Formula & Space group & Method & Cell volume per atom [Å³ per atom] & measured \\
\hline
AlGaO$_3$ & R3c, rhombohedral & DFT (PBE) & 9.4 & - \\
Sr$_2$HfO$_4$ & Pbam, orthorhombic & DFT (PBE) & 15.2 & - \\
SnMoS$_4$ & Pmmn, orthorhombic & PBE+D3(BJ) & 20.0 & - \\
Fe3CoB4 & Imm2 & DFT (PBEsol) & 7.8 & - \\
BaCaF4 & R-3m & DFT (PBE) & 17.2 & - \\
rhombohedral Sb$_2$Se$_3$ & R$\bar{3}$m, rhombohedral & PBE+D3(BJ) & 26.2 & Sb2Se3 (Pnma): volume 26.92 Å³/atom (diffraction) \\
Ba2TiSnO6 & Fm-3m & DFT (PBEsol) & 13.3 & - \\
In$_4$AsN$_2$Sb & Pmm2, orthorhombic & PET-MAD-S 1.6 (machine-learned potential) & 22.5 & - \\
CaAl$_2$Si$_2$ & P$\bar{3}$m1, trigonal & DFT (PBE) & 21.2 & volume 21.11 Å³/atom (diffraction) \\
Hf$_5$ZrGa$_2$N$_2$ & Cm, monoclinic & PET-MAD-S 1.6 (machine-learned potential) & 16.4 & - \\
Al & - & DFT (r2SCAN) & 15.9 & volume 16.60 Å³/atom (diffraction) \\
SiGe$_5$N$_8$ & Pm, monoclinic & DFT (PBEsol) & 12.0 & - \\
RuFe$_2$Ni & P4/mmm, tetragonal & DFT (PBE) & 12.4 & - \\
In4AsP2Sb & I-42m & DFT (PBEsol) & 28.2 & - \\
SnSiO4 & Cmmm & SevenNet-l3i5 (machine-learned potential) & 10.1 & - \\
Sr$_2$TiMnO$_6$ & P4/mmm, tetragonal & DFT (PBEsol) & 11.3 & - \\
K4AgAuBiSb & Cm & DFT (PBE) & 35.9 & - \\
Al$_3$GaTe$_4$ & I$\bar{4}$2m, tetragonal & DFT (LDA) & 25.4 & - \\
GaAlSb$_2$ & Cm, monoclinic & DFT (LDA) & 28.0 & - \\
Zr$_2$Sn$_2$GeC$_3$ & Cmm2, orthorhombic & DFT (PBE) & 19.4 & - \\
ilmenite-type MgGeO$_3$ & R$\bar{3}$, rhombohedral & MACE-MPA-0 (machine-learned potential) & 10.1 & volume 9.67 Å³/atom (diffraction) \\
V$_2$AsP & Amm2, orthorhombic & DFT (PBEsol) & 13.9 & - \\
As2Sb2Se2STe3 & P-1 & PBE+D3(BJ) & 26.5 & - \\
α-quartz SiO$_2$ & - & rigid-ion Morse (force field) & 12.7 & volume 12.58 Å³/atom (diffraction) \\